Relaxed structures from a DFT study of P on O's site in GeO2 (P3121)

They can include metastable forms and reference structures, such as a clean host or a free molecule. Learned potentials proposed many of the starting structures, and made any amorphous part.

A periodic cell (Ge24O47P, charge +6, atomic moments summing to 0.7 μB), relaxed in r2SCAN with forces of up to 0.21 eV/Å left:
72
Lattice="-4.9875 -8.6387 0 -9.9751 0 0 0 0 -11.3487" pbc="T T T"
Ge -13.481 -6.084 -11.26
Ge -6.229 -1.931 -11.342
O -3.95 -4.43 -10.854
O -1.909 -0.432 -10.929
O -8.957 -4.534 -10.784
O -6.652 -0.31 -10.849
Ge -3.482 -0.84 -10.314
O -6.243 -3.087 -10.019
O -11.184 -2.92 -9.983
O -13.697 -7.139 -9.86
O -8.994 -7.878 -9.563
Ge -12.765 -8.584 -9.52
Ge -10.156 -4.25 -9.52
Ge -4.637 -3.604 -9.482
O -11.139 -5.67 -9.144
O -3.838 -2.025 -9.102
O -8.781 -1.333 -9.132
P -8.235 -7.18 -8.43
O -11.745 -8.283 -8.074
O -9.252 -3.939 -8.033
O -7.097 -8.092 -7.912
O -4.372 -4.335 -7.891
Ge -11.238 -6.665 -7.732
Ge -8.602 -2.336 -7.692
O -9.336 -6.857 -7.237
O -6.962 -2.542 -7.121
O -4.461 -7.158 -6.773
O -1.999 -2.922 -6.778
Ge -3.713 -3.259 -6.667
Ge -6.105 -7.579 -6.452
O -9.533 -1.489 -6.405
O -11.867 -5.929 -6.269
O -6.953 -6.055 -6.161
O -4.468 -1.79 -6.108
Ge -6.202 -1.817 -5.72
Ge -13.453 -6.259 -5.576
Ge -8.598 -6.094 -5.569
Ge -10.986 -2.033 -5.634
O -1.646 -0.267 -5.273
O -4.035 -4.524 -5.248
O -6.728 -0.213 -5.241
O -9.301 -4.576 -5.135
O -8.863 -7.337 -4.378
O -6.367 -2.934 -4.34
O -13.642 -7.153 -4.091
O -11.092 -2.784 -4.047
Ge -12.643 -8.584 -3.764
Ge -5.217 -4.128 -3.819
Ge -7.71 -8.497 -3.726
Ge -10.278 -4.299 -3.662
O -6.015 -5.662 -3.55
O -8.713 -1.336 -3.445
O -11.335 -5.616 -3.283
O -3.66 -1.26 -3.296
O -6.578 -8.127 -2.464
O -4.258 -3.81 -2.38
O -11.648 -8.318 -2.335
O -9.116 -3.978 -2.247
Ge -5.896 -6.549 -2.005
Ge -8.518 -2.237 -1.963
Ge -11.136 -6.708 -1.867
Ge -3.475 -2.323 -1.899
O -9.386 -6.759 -1.523
O -6.863 -2.587 -1.482
O -1.847 -2.651 -1.387
O -4.329 -6.808 -1.303
Ge -8.578 -5.335 -0.912
O -6.87 -5.632 -0.846
O -9.328 -1.535 -0.573
O -11.804 -5.948 -0.447
O -4.413 -1.55 -0.435
Ge -10.954 -1.887 -0.034

A periodic cell (Ge54O107P, charge +6, atomic moments summing to 0.8 μB), relaxed in r2SCAN with forces of up to 0.18 eV/Å left:
162
Lattice="7.4813 -4.3193 -11.3487 0 8.6387 -11.3487 7.4813 4.3193 11.3487" pbc="T T T"
O 7.87 5.641 -18.207
Ge 6.227 5.191 -17.905
O 7.745 2.771 -17.789
O 5.617 3.883 -16.747
O 6.125 1.351 -15.622
O 8.677 5.716 -15.5
Ge 4.578 4.288 -15.186
Ge 7.251 0.059 -15.096
Ge 9.71 4.336 -15.043
O 6.215 7.182 -14.797
O 8.62 3.045 -14.541
O 11.208 7.361 -14.541
O 5.696 4.651 -13.906
O 10.743 4.674 -13.668
O 8.085 0.486 -13.602
Ge 6.357 6.203 -13.317
Ge 8.903 1.974 -13.176
Ge 11.378 6.244 -13.186
O 3.085 6.077 -12.867
O 5.544 1.738 -12.782
O 8.021 5.91 -12.832
O 5.554 6.923 -11.933
O 8.064 2.748 -11.702
O 10.507 6.822 -11.739
Ge 8.797 6.519 -11.361
Ge 3.864 6.757 -11.428
Ge 6.273 2.412 -11.327
O 5.681 3.987 -10.874
O 3.263 8.335 -10.936
O 8.59 -0.104 -10.823
O 10.681 3.79 -10.85
O 8.256 8.091 -10.817
O 13.165 8.191 -10.815
Ge 9.097 3.679 -10.125
O 8.437 5.292 -10.102
O 6.266 1.222 -10.028
O 3.624 5.709 -10.021
O 13.66 5.684 -9.956
O 8.761 -2.843 -9.883
O 11.273 1.283 -9.932
Ge 11.925 8.121 -9.628
Ge 7.905 0.794 -9.493
Ge 4.621 4.37 -9.487
Ge 7.179 8.542 -9.493
Ge 2.266 8.696 -9.525
O 8.615 2.393 -9.053
O 3.616 2.979 -9.085
O 1.158 7.397 -9.068
O 10.921 6.881 -8.998
O 6.151 7.23 -8.973
O 10.45 4.272 -8.183
O 3.261 8.963 -8.077
O 8.235 8.996 -8.123
O 12.717 9.207 -8.083
O 5.596 4.66 -8.047
O 8.072 -0.013 -7.934
Ge 1.332 6.324 -7.685
Ge 3.781 1.99 -7.629
Ge 11.1 5.841 -7.557
Ge 6.262 6.207 -7.536
O 12.829 5.796 -7.179
O 5.448 1.707 -7.131
O 7.923 5.907 -7.01
O 2.934 6.063 -7.048
O 10.436 1.276 -6.734
Ge 8.733 0.937 -6.607
O 10.439 -1.695 -6.309
O 12.936 2.668 -6.277
O 3.036 2.711 -6.2
O 10.43 6.709 -6.201
O 5.458 6.989 -6.177
O 5.417 -1.954 -6.085
O 7.927 2.377 -6.046
Ge 13.732 6.432 -5.825
Ge 8.887 -2.112 -5.679
Ge 6.185 2.382 -5.686
Ge 1.364 2.529 -5.689
Ge 3.791 6.762 -5.673
Ge 3.716 -1.885 -5.591
Ge 11.39 2.256 -5.593
Ge 8.748 6.628 -5.635
O 8.248 -0.397 -5.304
O 3.168 -0.306 -5.212
O 10.687 3.856 -5.214
O 5.715 3.984 -5.18
O 0.77 4.122 -5.178
O 8.253 8.245 -5.195
O 3.092 8.316 -5.192
O 6.002 1.206 -4.352
O 10.899 9.777 -4.443
O 1.171 1.48 -4.271
O 3.633 5.715 -4.258
O 6.222 10.019 -4.273
O 8.723 5.62 -4.168
O 11.322 1.405 -4.055
Ge 7.124 -0.011 -3.823
Ge 2.167 0.131 -3.775
Ge 9.676 4.204 -3.822
Ge 4.678 4.378 -3.79
Ge 7.235 8.665 -3.802
Ge 12.327 0.009 -3.641
O 13.748 2.981 -3.37
O 11.193 7.139 -3.448
O 6.195 7.323 -3.355
O 8.625 2.919 -3.306
O 3.664 3.021 -3.319
O 8.229 0.262 -2.487
O 3.251 0.404 -2.423
O 5.72 4.704 -2.402
O 8.267 9.045 -2.419
O 13.364 0.403 -2.264
O 10.808 4.553 -2.303
Ge 6.406 6.257 -1.97
Ge 8.878 10.631 -1.967
Ge 8.784 1.831 -1.917
Ge 3.907 1.963 -1.923
Ge 13.948 2.025 -1.889
Ge 11.349 6.29 -1.908
O 5.592 1.679 -1.478
O 8.091 6.048 -1.491
O 10.484 1.773 -1.42
O 3.07 5.959 -1.373
O 5.583 10.323 -1.419
O 0.607 1.892 -1.268
Ge 11.261 3.249 -0.907
O 12.955 2.912 -0.696
O 10.503 7.02 -0.575
O 8.042 2.53 -0.502
O 3.186 2.662 -0.476
O 5.63 6.967 -0.538
O 8.085 11.344 -0.547
Ge 8.807 6.813 -0.077
Ge 6.355 2.335 -0.026
Ge 4.012 6.599 -0.009
Ge 6.455 10.982 -0.047
Ge 1.529 2.553 0.093
O 8.213 8.376 0.442
O 5.833 3.928 0.485
O 10.783 4.163 0.485
O 8.564 5.748 1.317
O 6.182 1.263 1.37
O 11.053 1.077 1.679
Ge 9.625 4.454 1.799
Ge 4.827 4.263 1.889
Ge 7.197 8.638 1.868
O 8.705 2.994 2.194
O 3.745 2.956 2.343
O 6.153 7.306 2.327
P 11.759 1.964 2.785
O 10.584 4.742 3.249
O 5.814 4.648 3.306
O 8.169 9.054 3.283
Ge 8.671 1.991 3.621
Ge 3.922 1.884 3.724
Ge 6.365 6.261 3.739
O 10.537 1.859 4.078
O 5.577 1.733 4.289
O 8.031 6.124 4.275
O 8.071 2.648 5.122
Ge 6.382 2.446 5.691
O 5.749 3.999 6.218
O 8.661 3.053 7.979

A periodic cell (Ge24O47P, charge +6, atomic moments summing to 0.7 μB), relaxed in r2SCAN with forces of up to 0.24 eV/Å left:
72
Lattice="-4.9875 -8.6387 0 -9.9751 0 0 0 0 -11.3487" pbc="T T T"
O -1.824 -0.191 -11.044
O -6.801 -0.06 -11.022
O -9.372 -4.389 -10.909
O -4.934 -5.045 -10.593
Ge -5.056 -3.373 -10.087
O -6.699 -2.718 -10.061
O -8.702 -6.916 -9.961
O -11.344 -2.698 -9.86
O -13.696 -7.062 -9.703
Ge -7.586 -8.195 -9.617
Ge -12.458 -8.485 -9.411
Ge -10.29 -4.049 -9.433
O -8.726 -0.98 -8.973
O -11.175 -5.5 -8.946
O -6.091 -7.498 -8.733
P -4.843 -6.675 -8.588
O -4.233 -3.408 -8.569
O -3.446 -0.662 -8.597
O -11.401 -8.153 -8.085
O -9.364 -3.619 -7.963
Ge -10.663 -6.592 -7.672
Ge -8.56 -2.113 -7.644
Ge -3.54 -2.098 -7.619
O -4.202 -7.086 -7.17
O -8.988 -6.821 -7.24
O -1.991 -2.772 -7.105
O -6.977 -2.409 -7.026
O -9.745 -1.199 -6.388
O -11.531 -6.042 -6.182
O -4.351 -1.733 -6.101
O -6.514 -6.806 -6.038
Ge -5.398 -8.134 -5.774
Ge -8.261 -6.535 -5.665
Ge -13.155 -6.182 -5.668
Ge -11.119 -2.261 -5.692
Ge -6.015 -1.998 -5.601
O -8.811 -4.954 -5.102
O -4.037 -4.79 -5.145
O -1.662 -0.654 -4.956
O -6.6 -0.45 -4.978
O -13.893 -7.635 -4.752
O -8.877 -7.622 -4.411
O -11.07 -3.333 -4.373
O -6.242 -3.239 -4.374
Ge -10.058 -4.703 -3.88
Ge -5.218 -4.533 -3.805
Ge -7.804 -0.229 -3.747
Ge -2.962 -0.224 -3.637
O -6.12 -6.004 -3.467
O -11.342 -5.865 -3.467
O -9.008 -1.482 -3.521
O -4.009 -1.545 -3.146
O -9.32 -4.16 -2.363
O -6.913 -8.421 -2.314
O -12.222 -8.171 -2.261
O -4.346 -4.217 -2.272
Ge -8.865 -2.498 -2.05
Ge -6.333 -6.809 -1.898
Ge -11.357 -6.672 -1.884
Ge -3.725 -2.642 -1.788
O -7.104 -2.395 -1.714
O -9.736 -6.925 -1.289
O -2.07 -2.694 -1.283
O -4.741 -7.186 -1.196
O -7.203 -5.781 -0.789
O -12.225 -5.795 -0.574
O -9.512 -1.671 -0.634
O -4.733 -2.243 -0.251
Ge -6.59 -1.733 -0.204
Ge -3.888 -6.127 -0.144
Ge -8.815 -5.965 -0.113
Ge -1.186 -1.806 -0.027

A periodic cell (Ge24O47P, charge +3), relaxed in r2SCAN with forces of up to 0.18 eV/Å left:
72
Lattice="-4.9875 -8.6387 0 -9.9751 0 0 0 0 -11.3487" pbc="T T T"
Ge -6.184 -1.831 -11.323
Ge -3.921 -6.289 -11.194
O -9.43 -4.773 -10.927
O -6.86 -0.265 -10.859
O -1.688 -0.226 -10.75
O -4.619 -4.789 -10.671
Ge -11.097 -4.808 -10.359
O -11.599 -3.143 -10.183
O -14.006 -7.446 -9.899
O -6.399 -2.82 -9.881
Ge -7.899 -0.089 -9.43
O -7.672 -6.597 -9.28
Ge -5.493 -4.191 -9.238
Ge -7.222 -8.424 -9.125
O -11.545 -5.734 -8.982
O -8.823 -1.542 -9.02
O -3.568 -0.892 -8.775
P -7.385 -5.373 -8.376
O -8.543 -4.327 -8.352
O -4.244 -3.731 -8.118
O -11.898 -8.35 -8.01
O -6 -8.435 -7.901
Ge -8.406 -2.593 -7.682
Ge -11.239 -6.781 -7.583
Ge -3.554 -2.207 -7.579
O -9.512 -7.025 -7.251
O -1.942 -2.809 -7.159
O -6.751 -2.64 -7.11
O -4.126 -6.625 -7.02
O -7.209 -5.823 -6.88
Ge -5.634 -7.498 -6.364
O -9.343 -2.174 -6.256
O -4.363 -1.566 -6.14
O -11.619 -5.969 -6.049
Ge -8.693 -6.368 -5.847
Ge -11.029 -2.284 -5.752
Ge -6.022 -1.891 -5.669
Ge -13.317 -6.045 -5.551
O -1.713 -0.744 -5.214
O -6.738 -0.359 -5.158
O -9.111 -4.834 -5.102
O -3.898 -4.463 -5.025
O -8.562 -7.403 -4.463
O -6.251 -2.974 -4.297
O -13.656 -7.217 -4.227
O -11.168 -3.156 -4.221
Ge -2.694 -0.18 -3.87
Ge -10.23 -4.539 -3.784
Ge -5.135 -4.228 -3.786
Ge -7.781 -0.028 -3.785
O -6.108 -5.694 -3.588
O -8.835 -1.4 -3.352
O -3.908 -1.311 -3.301
O -11.424 -5.671 -3.172
O -6.693 -8.283 -2.498
O -9.168 -4.101 -2.284
O -11.935 -8.332 -2.231
O -4.375 -3.907 -2.225
Ge -6.059 -6.688 -2.14
Ge -8.653 -2.312 -1.864
Ge -3.73 -2.311 -1.853
Ge -11.329 -6.765 -1.795
O -2.015 -2.439 -1.477
O -9.613 -6.902 -1.426
O -4.467 -6.893 -1.396
O -7.021 -2.632 -1.329
Ge -8.714 -5.454 -1.018
O -7.026 -5.796 -0.911
O -9.537 -1.738 -0.474
O -4.508 -1.608 -0.438
O -12.095 -5.883 -0.311
Ge -1.267 -1.825 -0.005

A periodic cell (Ge54O107P, charge +3), relaxed in r2SCAN with forces of up to 0.14 eV/Å left:
162
Lattice="7.4813 -4.3193 -11.3487 0 8.6387 -11.3487 7.4813 4.3193 11.3487" pbc="T T T"
O 6.477 4.569 -19.248
Ge 6.868 5.426 -17.666
O 8.036 2.58 -17.525
Ge 6.398 2.106 -17.071
O 5.57 3.578 -16.583
O 3.809 5.578 -15.792
O 6.302 1.085 -15.657
O 8.861 5.728 -15.576
Ge 7.46 -0.165 -15.217
Ge 4.702 4.182 -15.199
Ge 9.816 4.329 -15.097
O 6.199 7.225 -14.778
O 8.711 3.02 -14.655
O 11.133 7.353 -14.615
O 5.713 4.603 -13.824
O 8.31 0.313 -13.744
O 10.815 4.69 -13.687
Ge 8.896 1.913 -13.293
Ge 6.31 6.192 -13.328
Ge 11.329 6.302 -13.197
O 2.978 5.965 -12.762
O 7.989 6.026 -12.824
O 5.464 1.615 -12.672
O 8.043 2.563 -11.884
O 5.483 6.904 -11.949
O 10.45 6.999 -11.835
Ge 3.833 6.654 -11.376
Ge 8.764 6.748 -11.413
Ge 6.397 2.364 -11.342
Ge 11.323 2.451 -11.349
Ge 13.837 6.89 -11.297
Ge 8.827 -1.972 -11.22
O 5.712 3.931 -10.935
O 10.682 4.02 -10.889
O 8.124 8.315 -10.894
O 3.304 8.245 -10.838
O 13.292 8.499 -10.76
O 7.966 -0.532 -10.683
O 3.66 5.569 -9.984
O 8.58 5.713 -9.996
O 8.683 -3.078 -9.876
O 6.187 1.388 -9.889
O 11.086 1.403 -9.938
O 13.653 5.794 -9.917
Ge 4.726 4.264 -9.502
Ge 9.673 4.428 -9.497
Ge 7.104 8.543 -9.473
Ge 2.309 8.597 -9.417
Ge 7.112 0.023 -9.235
Ge 12.75 8.867 -9.125
O 3.736 2.855 -9.04
O 1.305 7.225 -8.981
O 6.105 7.189 -9.002
O 8.677 3.093 -8.925
O 11.39 7.8 -8.753
P 5.127 -1.055 -8.355
O 4.006 0.034 -8.394
O 10.705 4.937 -8.177
O 5.718 4.593 -8.075
O 8.13 8.896 -8.073
O 8.274 0.446 -7.987
O 3.316 9.012 -8.024
Ge 4.12 1.771 -7.724
Ge 1.43 6.202 -7.559
Ge 6.34 6.165 -7.573
Ge 11.394 6.44 -7.601
Ge 8.904 2.032 -7.539
O 5.766 1.678 -7.125
O 10.584 1.769 -7.068
O 13.007 5.878 -7.144
O 3.092 5.956 -7.059
O 8.018 5.954 -7.065
O 8.355 -2.354 -6.986
O 5.268 -1.48 -6.843
O 3.168 2.189 -6.32
O 13.102 2.695 -6.179
O 5.568 6.89 -6.166
O 10.511 6.999 -6.172
O 10.863 -1.604 -6.06
O 8.125 2.709 -6.086
Ge 3.765 -1.975 -5.806
Ge 1.486 2.243 -5.797
Ge 6.439 2.414 -5.655
Ge 11.454 2.386 -5.663
Ge 3.896 6.683 -5.662
Ge 8.841 6.724 -5.71
Ge 9.193 -1.763 -5.547
O 3.284 -0.426 -5.189
O 1.039 3.865 -5.25
O 5.691 3.925 -5.179
O 3.291 8.26 -5.181
O 8.211 8.274 -5.164
O 10.79 3.943 -5.118
O 8.5 -0.234 -4.972
O 1.233 1.255 -4.354
O 6.196 1.291 -4.314
O 3.658 5.63 -4.262
O 8.734 5.687 -4.253
O 6.116 9.966 -4.298
O 11.255 1.38 -4.229
Ge 9.649 4.275 -3.852
Ge 2.24 -0.065 -3.788
Ge 7.223 -0.029 -3.779
Ge 12.241 -0.012 -3.755
Ge 4.676 4.288 -3.774
Ge 7.146 8.632 -3.795
O 13.887 2.804 -3.465
O 6.084 7.298 -3.355
O 3.615 2.958 -3.316
O 11.073 7.244 -3.269
O 8.679 11.557 -3.335
O 8.504 3.104 -3.204
O 3.215 0.34 -2.369
O 5.681 4.657 -2.366
O 13.18 0.354 -2.297
O 10.767 4.578 -2.313
O 8.099 9.002 -2.348
O 7.963 0.419 -2.211
Ge 13.931 1.9 -1.962
Ge 3.757 1.942 -1.888
Ge 8.673 1.953 -1.884
Ge 6.262 6.263 -1.941
Ge 8.781 10.557 -1.875
Ge 11.316 6.323 -1.809
O 10.373 1.778 -1.479
O 7.972 6.06 -1.515
O 5.471 1.77 -1.409
O 3.075 6.035 -1.407
O 0.56 1.662 -1.305
O 5.521 10.507 -1.33
Ge 11.269 3.232 -1.072
O 12.943 2.898 -0.832
O 5.532 6.947 -0.485
O 8.027 11.349 -0.49
O 2.996 2.643 -0.448
O 7.922 2.749 -0.361
O 10.404 6.864 -0.433
Ge 8.681 6.733 -0.047
Ge 6.11 2.369 0.096
O 10.539 3.881 0.382
O 8.196 8.3 0.534
O 5.684 3.983 0.586
Ge 8.873 3.798 0.943
O 8.373 5.452 1.169
O 6.043 1.253 1.43
Ge 7.153 8.731 1.905
Ge 4.62 4.408 1.959
O 12.247 2.048 2.111
O 8.488 2.875 2.335
O 6.146 7.353 2.34
O 3.632 3.025 2.407
O 5.68 4.747 3.322
O 8.185 8.99 3.314
Ge 6.387 6.302 3.741
Ge 8.705 1.839 3.753
Ge 3.945 1.95 3.783
O 10.41 1.66 4.163
O 5.65 1.754 4.195
O 8.068 5.988 4.155
O 8.041 2.615 5.176
Ge 6.354 2.412 5.681
O 5.822 3.996 6.224

A periodic cell (Ge24O47P, charge +4, atomic moments summing to 0.8 μB), relaxed in r2SCAN with forces of up to 0.20 eV/Å left:
72
Lattice="-4.9875 -8.6387 0 -9.9751 0 0 0 0 -11.3487" pbc="T T T"
Ge -6.132 -1.869 -11.32
Ge -1.233 -1.841 -11.345
Ge -3.903 -6.318 -11.192
O -9.416 -4.801 -10.909
O -6.818 -0.304 -10.858
O -1.68 -0.244 -10.741
O -4.589 -4.822 -10.641
Ge -11.095 -4.819 -10.372
O -11.582 -3.152 -10.175
O -14.011 -7.501 -9.92
O -6.346 -2.846 -9.861
Ge -7.903 -0.15 -9.47
O -7.653 -6.629 -9.251
Ge -7.286 -8.463 -9.152
Ge -5.444 -4.213 -9.212
O -11.57 -5.758 -9.011
O -8.808 -1.611 -9.036
O -3.622 -0.923 -8.785
P -7.343 -5.42 -8.334
O -8.491 -4.377 -8.243
O -4.205 -3.772 -8.069
O -11.996 -8.365 -7.998
O -6.078 -8.53 -7.879
Ge -8.346 -2.599 -7.667
Ge -11.279 -6.814 -7.625
Ge -3.556 -2.219 -7.562
O -9.561 -7.044 -7.245
O -1.914 -2.727 -7.14
O -6.694 -2.637 -7.088
O -4.363 -6.604 -6.949
O -7.207 -5.974 -6.828
Ge -5.786 -7.553 -6.431
O -9.279 -2.115 -6.254
O -11.737 -6.004 -6.117
O -4.321 -1.542 -6.116
Ge -8.807 -6.353 -5.826
Ge -10.964 -2.198 -5.769
Ge -5.988 -1.859 -5.645
Ge -13.394 -6.058 -5.537
O -1.527 -0.555 -5.223
O -6.711 -0.327 -5.151
O -9.222 -4.807 -5.126
O -3.911 -4.461 -5.024
O -8.532 -7.381 -4.465
O -13.779 -7.308 -4.312
O -6.235 -2.934 -4.271
O -11.174 -3.03 -4.226
Ge -2.648 -0.136 -3.857
Ge -10.283 -4.445 -3.763
Ge -5.137 -4.207 -3.775
Ge -7.797 -0.034 -3.801
O -6.095 -5.692 -3.608
O -3.798 -1.35 -3.358
O -8.82 -1.415 -3.347
O -11.481 -5.601 -3.203
O -6.672 -8.26 -2.476
O -11.966 -8.279 -2.261
O -9.189 -4.065 -2.281
O -4.349 -3.903 -2.227
Ge -6.048 -6.655 -2.133
Ge -3.675 -2.316 -1.87
Ge -11.345 -6.716 -1.837
Ge -8.624 -2.294 -1.843
O -9.622 -6.859 -1.508
O -1.965 -2.455 -1.478
O -4.45 -6.867 -1.412
O -7 -2.656 -1.316
Ge -8.718 -5.437 -1.031
O -7.028 -5.771 -0.917
O -9.504 -1.71 -0.453
O -4.471 -1.605 -0.468
O -12.09 -5.883 -0.322

A periodic cell (Ge54O107P, charge +4, atomic moments summing to 0.8 μB), relaxed in r2SCAN with forces of up to 0.37 eV/Å left:
162
Lattice="7.4813 -4.3193 -11.3487 0 8.6387 -11.3487 7.4813 4.3193 11.3487" pbc="T T T"
O 6.378 4.449 -19.237
Ge 6.729 5.358 -17.761
O 8.063 2.638 -17.575
Ge 6.44 2.163 -17.094
O 5.795 3.778 -16.57
O 3.823 5.57 -15.809
O 6.312 1.184 -15.659
O 8.741 5.629 -15.637
Ge 7.436 -0.116 -15.221
Ge 4.75 4.222 -15.181
Ge 9.789 4.301 -15.106
O 6.221 7.2 -14.781
O 8.702 2.991 -14.648
O 11.1 7.37 -14.625
O 5.724 4.619 -13.785
O 8.302 0.307 -13.744
O 10.777 4.716 -13.706
Ge 8.904 1.898 -13.274
Ge 6.345 6.207 -13.301
Ge 11.324 6.315 -13.211
O 3.001 5.983 -12.781
O 8.025 6.041 -12.822
O 5.478 1.585 -12.647
O 8.057 2.528 -11.852
O 5.506 6.897 -11.923
O 10.474 7.005 -11.827
Ge 3.849 6.63 -11.369
Ge 8.793 6.744 -11.393
Ge 6.41 2.328 -11.311
Ge 11.337 2.442 -11.347
Ge 13.844 6.872 -11.323
Ge 8.819 -1.979 -11.234
O 5.737 3.9 -10.911
O 10.682 4.008 -10.89
O 8.136 8.305 -10.88
O 3.331 8.226 -10.834
O 13.301 8.485 -10.767
O 7.97 -0.541 -10.67
O 3.657 5.522 -9.998
O 8.596 5.699 -9.985
O 8.674 -3.086 -9.884
O 6.185 1.348 -9.859
O 11.089 1.396 -9.939
O 13.65 5.796 -9.928
Ge 4.734 4.231 -9.491
Ge 9.675 4.399 -9.495
Ge 7.082 8.525 -9.484
Ge 2.307 8.585 -9.443
Ge 7.14 0.006 -9.213
Ge 12.673 8.826 -9.172
O 3.764 2.797 -9.046
O 1.294 7.217 -9.014
O 6.101 7.155 -9.013
O 8.672 3.071 -8.915
O 11.321 7.773 -8.786
P 5.158 -1.111 -8.32
O 4.036 -0.039 -8.276
O 10.709 4.908 -8.165
O 5.713 4.576 -8.058
O 8.075 8.904 -8.067
O 8.297 0.42 -7.956
O 3.249 9.021 -8.009
Ge 4.129 1.754 -7.694
Ge 1.451 6.2 -7.592
Ge 6.346 6.151 -7.57
Ge 11.349 6.432 -7.602
Ge 8.915 2.022 -7.521
O 5.772 1.645 -7.092
O 10.601 1.779 -7.066
O 3.105 5.961 -7.073
O 8.026 5.964 -7.055
O 12.981 5.955 -7.116
O 8.158 -2.341 -6.918
O 5.281 -1.665 -6.806
O 3.16 2.205 -6.313
O 13.092 2.726 -6.17
O 5.571 6.897 -6.174
O 10.511 7.038 -6.17
O 10.748 -1.617 -6.097
O 8.13 2.691 -6.071
Ge 1.47 2.279 -5.803
Ge 11.453 2.424 -5.662
Ge 3.901 6.691 -5.669
Ge 8.835 6.754 -5.699
Ge 6.443 2.419 -5.639
Ge 9.116 -1.78 -5.509
O 1.002 3.899 -5.262
O 3.265 -0.409 -5.207
O 5.699 3.934 -5.18
O 3.286 8.265 -5.182
O 8.206 8.306 -5.169
O 10.784 3.984 -5.125
O 8.471 -0.241 -4.945
O 1.218 1.295 -4.351
O 6.17 1.301 -4.296
O 3.654 5.639 -4.273
O 6.118 10 -4.277
O 11.234 1.424 -4.223
O 8.751 5.729 -4.236
Ge 2.228 -0.024 -3.793
Ge 12.203 0.019 -3.757
Ge 4.679 4.304 -3.777
Ge 9.648 4.299 -3.849
Ge 7.147 8.658 -3.791
Ge 7.196 -0.008 -3.749
O 13.845 2.868 -3.464
O 6.085 7.321 -3.355
O 3.611 2.98 -3.319
O 11.201 7.194 -3.346
O 8.693 11.573 -3.35
O 8.498 3.13 -3.206
O 3.226 0.357 -2.389
O 5.685 4.673 -2.374
O 8.125 9.015 -2.359
O 13.17 0.384 -2.316
O 10.769 4.593 -2.307
O 7.956 0.438 -2.198
Ge 13.919 1.933 -1.976
Ge 3.763 1.958 -1.894
Ge 8.669 1.979 -1.888
Ge 6.27 6.277 -1.948
Ge 8.798 10.573 -1.888
Ge 11.351 6.325 -1.829
O 10.368 1.802 -1.483
O 7.98 6.072 -1.53
O 5.475 1.786 -1.415
O 3.091 6.027 -1.413
O 5.523 10.515 -1.365
O 0.546 1.671 -1.32
Ge 11.265 3.25 -1.055
O 12.937 2.899 -0.814
O 10.412 6.923 -0.494
O 5.54 6.955 -0.488
O 8.034 11.358 -0.503
O 2.991 2.633 -0.447
O 7.92 2.762 -0.365
Ge 8.696 6.757 -0.074
Ge 6.111 2.367 0.098
O 10.54 3.883 0.41
O 8.203 8.314 0.528
O 5.701 3.979 0.606
Ge 8.859 3.819 0.936
O 8.395 5.484 1.153
O 6.02 1.232 1.415
Ge 7.148 8.727 1.895
Ge 4.628 4.408 1.97
O 12.264 2.011 2.12
O 8.447 2.895 2.322
O 6.128 7.365 2.34
O 3.631 3.024 2.399
O 5.674 4.758 3.337
O 8.161 9.001 3.32
Ge 8.641 1.855 3.737
Ge 6.369 6.322 3.747
Ge 3.916 1.948 3.775
O 10.351 1.653 4.15
O 5.606 1.757 4.222
O 8.055 6.015 4.153
O 8.01 2.644 5.168
Ge 11.144 2.341 5.542
Ge 6.328 2.432 5.689
O 5.761 4.014 6.205

A periodic cell (Ge24O47P, charge +7), relaxed in HSE06 with forces of up to 0.18 eV/Å left:
72
Lattice="-4.9875 -8.6387 0 -9.9751 0 0 0 0 -11.3487" pbc="T T T"
Ge -3.667 -6.05 -11.288
O -9.614 -3.991 -11.013
O -6.604 -0.214 -10.926
O -4.191 -4.466 -10.816
O -1.538 -1.372 -10.338
Ge -3.251 -1.208 -10.12
O -6.322 -2.933 -10.046
O -13.615 -7.053 -9.873
Ge -12.696 -8.482 -9.618
O -8.83 -8.233 -9.59
Ge -4.873 -3.716 -9.44
Ge -9.606 -4.692 -9.319
O -8.739 -1.198 -9.279
O -8.194 -5.838 -9.219
O -10.988 -5.702 -9.097
O -3.833 -2.332 -8.972
P -8.288 -7.232 -8.554
O -11.759 -8.263 -8.132
O -6.983 -7.851 -8.062
O -9.644 -3.504 -8.116
O -4.765 -4.389 -7.837
Ge -8.901 -1.967 -7.752
Ge -11.248 -6.698 -7.698
O -9.293 -6.99 -7.294
O -7.559 -2.371 -6.774
O -10.187 -1.098 -6.807
O -4.433 -7.162 -6.733
Ge -4.006 -3.243 -6.743
O -2.3 -2.967 -6.659
Ge -6.038 -7.737 -6.531
O -11.94 -5.89 -6.344
O -4.785 -1.779 -6.313
O -6.876 -6.264 -5.992
Ge -1.323 -1.931 -5.708
Ge -6.403 -1.721 -5.667
Ge -3.549 -6.145 -5.628
Ge -8.522 -6.238 -5.549
O -9.218 -4.702 -5.256
O -4.209 -4.467 -5.278
O -1.829 -0.237 -5.213
O -6.685 -0.064 -5.236
O -8.973 -7.372 -4.332
O -6.363 -2.818 -4.284
O -10.796 -2.651 -4.23
O -13.567 -6.911 -4.088
Ge -10.15 -4.209 -3.865
Ge -12.573 -8.315 -3.802
Ge -5.277 -4.059 -3.789
Ge -7.793 -8.449 -3.639
O -8.578 -1.097 -3.513
O -6.162 -5.491 -3.408
O -11.286 -5.34 -3.293
O -3.505 -1.327 -3.215
O -11.617 -8.044 -2.384
O -9.005 -3.765 -2.412
O -4.257 -3.79 -2.396
O -6.875 -7.898 -2.305
Ge -8.315 -2.044 -2.124
Ge -11.223 -6.434 -1.899
Ge -6.142 -6.357 -1.884
Ge -3.397 -2.404 -1.858
O -6.723 -2.38 -1.517
O -9.538 -6.412 -1.396
O -1.796 -2.853 -1.351
O -4.65 -6.781 -1.167
Ge -8.727 -4.965 -1.018
O -7.084 -5.339 -0.753
O -9.268 -1.487 -0.771
O -12.056 -5.763 -0.565
O -4.214 -1.623 -0.317
Ge -10.641 -2.299 -0.166
Ge -6.111 -1.802 -0.004
